DFT results

Formula & Space group & Case & observed & Theory & Remark & Result \\
\hline
hexagonal BaNi₃Zn₂ & P6/mmm & - & - & r2SCAN & - & a-axis length 5.405 Å; unit-cell edge length c 3.832 Å; mass per unit volume 7.607 g/cm3; average nearest-neighbor distance 2.579 Å \\
tetragonal Ba₃Lu₂O₇ & I4/mmm & +1% biaxial strain in the (110) plane & - & r2SCAN & - & a-axis length 4.285 Å; unit-cell edge length c 22.08 Å; mass per unit volume 7.157 g/cm3; average nearest-neighbor distance 2.302 Å; shortest Ba nearest-neighbour distance 2.624 Å; maximum first-shell Ba–neighbour separation r_max 3.068 Å \\
tetragonal Be₂SnSiAs₄ & I4̄ & +0.8% biaxial strain in the (110) plane & - & HSE06 & - & a-axis length 5.477 Å; unit-cell edge length c 11.04 Å; mass per unit volume 4.657 g/cm3; average nearest-neighbor distance 2.322 Å; shortest Si nearest-neighbour distance 2.384 Å; maximum first-shell Si–neighbour separation r_max 2.391 Å \\
Cu3Au-type VIr₃ & - & at 3 GPa & VIr3 (L1_2, Pm-3m) at ambient pressure: a = 3.812 Å & r2SCAN & - & a-axis length 3.799 Å; mass per unit volume 19.01 g/cm3; average nearest-neighbor distance 2.686 Å; shortest Ir nearest-neighbour distance 2.686 Å; maximum first-shell Ir–neighbour separation r_max 2.686 Å; (V − V0)/V0 -0.843 % \\
rhombohedral BiTlF₆ & R3̄ & - & - & PBEsol & - & a-axis length 5.908 Å; unit-cell edge length c 15.38 Å; mass per unit volume 5.653 g/cm3; average nearest-neighbor distance 2.184 Å; shortest Tl nearest-neighbour distance 2.175 Å; maximum first-shell Tl–neighbour separation r_max 2.175 Å \\
monoclinic CaMo₂O₅ & P2₁/m & +1.5% biaxial strain in the (100) plane & - & r2SCAN & - & a-axis length 5.164 Å; length of lattice vector b 3.387 Å; unit-cell edge length c 12.00 Å; mass per unit volume 4.935 g/cm3; average nearest-neighbor distance 1.943 Å; shortest Ca nearest-neighbour distance 2.384 Å \\
rhombohedral Sr₃Zn₃BiAs₂H₃ & R3 & at 2.5 GPa & - & HSE06 & - & a-axis length 7.412 Å; unit-cell edge length c 14.46 Å; mass per unit volume 5.945 g/cm3; average nearest-neighbor distance 2.114 Å; shortest Sr nearest-neighbour distance 2.477 Å; maximum first-shell Sr–neighbour separation r_max 2.538 Å \\
KRbIn2As2O & Cm & - & - & HSE06 & - & a-axis length 12.99 Å; length of lattice vector b 4.276 Å; unit-cell edge length c 8.001 Å; mass per unit volume 4.531 g/cm3; average nearest-neighbor distance 2.525 Å; angle between the a and c axes of the conventional cell 121.0 deg \\
monoclinic Pt₆CdAg₃ & Pm & +0.75% biaxial strain in the (010) plane & - & r2SCAN & - & a-axis length 4.868 Å; length of lattice vector b 2.793 Å; unit-cell edge length c 11.98 Å; mass per unit volume 16.52 g/cm3; average nearest-neighbor distance 2.793 Å; shortest Cd nearest-neighbour distance 2.793 Å \\
tetragonal Ti₄Cr & I4/m & +3% biaxial strain in the (001) plane & - & PBEsol & - & a-axis length 7.297 Å; unit-cell edge length c 3.003 Å; mass per unit volume 5.056 g/cm3; average nearest-neighbor distance 2.558 Å; shortest Cr nearest-neighbour distance 2.558 Å; maximum first-shell Cr–neighbour separation r_max 2.558 Å \\
orthorhombic ScTi₃ & Cmcm & - & - & r2SCAN & - & a-axis length 6.083 Å; length of lattice vector b 10.50 Å; unit-cell edge length c 4.706 Å; mass per unit volume 4.166 g/cm3; average nearest-neighbor distance 2.925 Å \\
orthorhombic InGa₃P₄ & Pmm2 & - & - & r2SCAN & - & a-axis length 3.926 Å; length of lattice vector b 7.877 Å; unit-cell edge length c 5.569 Å; mass per unit volume 4.318 g/cm3; average nearest-neighbor distance 2.384 Å; mean bond length at the Ga site for 4-fold coordination 2.374 Å \\
cubic TiFeIrZn & F4̄3m & - & - & r2SCAN & doubtful & a-axis length 6.034 Å; mass per unit volume 10.93 g/cm3; average nearest-neighbor distance 2.613 Å \\
tetragonal Cs₄KCuO₂Se & P4/mmm & - & - & r2SCAN & - & a-axis length 5.945 Å; unit-cell edge length c 8.764 Å; mass per unit volume 3.995 g/cm3; average nearest-neighbor distance 2.629 Å \\
rhombohedral Sc₄S & R3̄m & at 0.5 GPa & - & r2SCAN & - & a-axis length 3.426 Å; unit-cell edge length c 33.43 Å; mass per unit volume 3.106 g/cm3; average nearest-neighbor distance 2.849 Å; shortest Sc nearest-neighbour distance 2.548 Å; maximum first-shell Sc–neighbour separation r_max 3.426 Å \\
orthorhombic Na₆TePo₂ & Immm & - & - & r2SCAN & - & a-axis length 5.232 Å; length of lattice vector b 7.401 Å; unit-cell edge length c 15.69 Å; mass per unit volume 3.736 g/cm3; average nearest-neighbor distance 3.179 Å; mean bond length at the Na site for 4-fold coordination 3.204 Å \\
Ga3AlSb4 & Amm2 & - & - & HSE06 & - & a-axis length 4.351 Å; length of lattice vector b 8.695 Å; unit-cell edge length c 12.28 Å; mass per unit volume 5.170 g/cm3; average nearest-neighbor distance 2.660 Å; shortest Ga nearest-neighbour distance 2.658 Å \\
monoclinic Tl₃TeBr & C2/m & +3% biaxial strain in the (100) plane & - & HSE06 & - & a-axis length 12.05 Å; length of lattice vector b 4.750 Å; unit-cell edge length c 13.94 Å; mass per unit volume 7.033 g/cm3; average nearest-neighbor distance 3.243 Å; shortest Tl nearest-neighbour distance 3.208 Å \\
alpha-Sr₂VO₄ & I4/mmm & +1% biaxial strain in the (001) plane & unstrained Sr2VO4 (I4/mmm): a = 3.827, c = 12.548 Å (powder, 20 K, high-resolution synchrotron XRD) & r2SCAN & - & a-axis length 3.831 Å; unit-cell edge length c 12.61 Å; mass per unit volume 5.206 g/cm3; average nearest-neighbor distance 2.097 Å; shortest Sr nearest-neighbour distance 2.481 Å; maximum first-shell Sr–neighbour separation r_max 2.713 Å \\
antifluorite Mg2Ge & Fm-3m & - & a = 6.385 Å (antifluorite), density 3.091 g/cm³ (CaF2 type, X-ray) & r2SCAN & - & a-axis length 6.355 Å; mass per unit volume 3.138 g/cm3; average nearest-neighbor distance 2.752 Å; mean bond length at the Mg site for 4-fold coordination 2.752 Å \\
CsPbCO3F & P-6m2 & +1% biaxial strain in the (0001) plane & unstrained CsPbCO3F (P-6m2): a = 5.389, c = 5.107 Å & HSE06 & - & a-axis length 5.497 Å; unit-cell edge length c 4.968 Å; mass per unit volume 5.354 g/cm3; average nearest-neighbor distance 1.889 Å; shortest C nearest-neighbour distance 1.283 Å; maximum first-shell C–neighbour separation r_max 1.283 Å \\
orthorhombic Ca₃GeS₄ & Pmm2 & - & - & HSE06 & - & a-axis length 3.962 Å; length of lattice vector b 11.33 Å; unit-cell edge length c 4.040 Å; mass per unit volume 2.941 g/cm3; average nearest-neighbor distance 2.743 Å \\
hexagonal Be₂Zr & P6/mmm & - & a = 3.82, c = 3.25 Å (AlB2 type), density 4.429 g/cm³ (X-ray density) & r2SCAN & - & a-axis length 3.813 Å; unit-cell edge length c 3.252 Å; mass per unit volume 4.430 g/cm3; average nearest-neighbor distance 2.380 Å \\
orthorhombic SnSb₂As & Pmm2 & - & - & r2SCAN & - & a-axis length 4.152 Å; length of lattice vector b 5.954 Å; unit-cell edge length c 4.535 Å; mass per unit volume 6.476 g/cm3; average nearest-neighbor distance 2.825 Å; mean bond length at the Sb site for 6-fold coordination 3.061 Å \\